First-principles data

HSE06 predicts that Re3Te4Br (P-1) has a calculated band gap of 0.90 eV.
HSE06 predicts that CsP2N3F2 (Pmn21) has a calculated band gap of 5.03 eV.
vdW-DF3-opt2 gives W2TeSeS2 (Pmn21) a calculated band gap of 0.66 eV.
r²SCAN+rVV10 gives YAuTe2 (Pmn21) a calculated band gap of 0.51 eV.
an optimally tuned hybrid predicts that chalcopyrite MgSiP2 (I-42d) has a calculated band gap of 2.19 eV. Experiment gives it a band gap of 2.34 eV (chalcopyrite, UV-vis-NIR transmittance).
HSE06 gives SbBr4Cl (P-1) a calculated band gap of 1.75 eV.
r²SCAN+U gives Cs3CrO4 (Pnma) a calculated band gap of 0.59 eV.
HSE06 gives PdICl (P21/c) a calculated band gap of 1.78 eV.